half-Heusler DyAuPb: theory against experiment

Volume: calculated: MACE-MPA-0 (machine-learned potential) 26.69 Å³/atom; r²SCAN 25.92 Å³/atom; PBEsol+U 25.79 Å³/atom; MS-B86bl 26.55 Å³/atom; PBEsol 25.94 Å³/atom | lab: 25.38 Å³/atom (diffraction)
Lattice constant a: calculated: PBEsol 6.777 Å | lab: 6.728 Å (MgAgAs type, X-ray powder diffraction)